TlBiTe₂ (space group R3̄m, #166)
functional: HSE06+D3
calculated electronic band gap: 0.5 eV

wurtzite-derived Zn₂PN₃
functional: optB88-vdW
calculated electronic band gap: 2.6 eV
lab value: band gap 3.7 eV (powder, diffuse reflectance)

Mg₃Sb₂ (space group P3̄m1, #164)
functional: rev-vdW-DF2
calculated electronic band gap: 0.1 eV
lab value: band gap 0.82 eV (0 K)

cubic CoSe₂ (space group Pa3̄, #205)
functional: revPBE+D3
calculated electronic band gap: 0.0 eV
lab value: band gap 0 eV (pyrite, a metal, no gap)

FeSi-type MnSi
functional: HSE06
calculated electronic band gap: 0.0 eV
lab value: band gap 0 eV (a metal, no gap)

Li₂SO₄·H₂O (space group P2₁, #4), on the r2SCAN structure
functional: DD-r²SCANH
calculated electronic band gap: 10.7 eV

K₂EuGeSe₅ (space group P2₁/c, #14)
functional: RPBE
remark: it relaxed far from the starting structure
calculated electronic band gap: 0.0 eV
lab value: band gap 1.84 eV (monoclinic)

Pb₂O₃ (space group P2₁/c, #14), on the r2SCAN structure
functional: LC-ωPBE
calculated electronic band gap: 6.6 eV

Sr2(VO)3(SeO3)5 (space group Pnma)
functional: HSE06+D3
calculated electronic band gap: 4.0 eV

Fe₂B₂O₅ (space group P1̄, #2), on the r2SCAN+U structure
functional: r²SCAN0
calculated electronic band gap: 4.6 eV
lab value: band gap 3.6 eV (absorption edge from diffuse reflectance)

Zn2Mo3O8 (space group P63mc)
functional: r²SCAN0
calculated electronic band gap: 4.0 eV
lab value: band gap 1.75 eV (polar hexagonal A2Mo3O8 (kamiokite type), single crystal, optical transmittance)

monoclinic CrCl₃, on the r2SCAN+U+rVV10 structure
functional: G0W0 from r²SCAN+U
calculated electronic band gap: 4.3 eV
lab value: optical gap 3.1 eV (monoclinic layered, optical transmission)

half-Heusler LiCdP (space group F-43m), on the r2SCAN structure
functional: PBE0
calculated electronic band gap: 2.0 eV
lab value: band gap 1.3 eV (half-Heusler)

orthorhombic K₃SbS₄
functional: vdW-DF-cx
calculated electronic band gap: 2.2 eV

tetragonal TlS (space group I4/mcm, #140)
functional: HSE06+D3
calculated electronic band gap: 1.1 eV
lab value: band gap 0.96 eV (single crystal, thermal gap from intrinsic conductivity normal to the cleavage plane)

pyrite FeS2 (space group Pa-3)
functional: HSEsol
calculated electronic band gap: 2.5 eV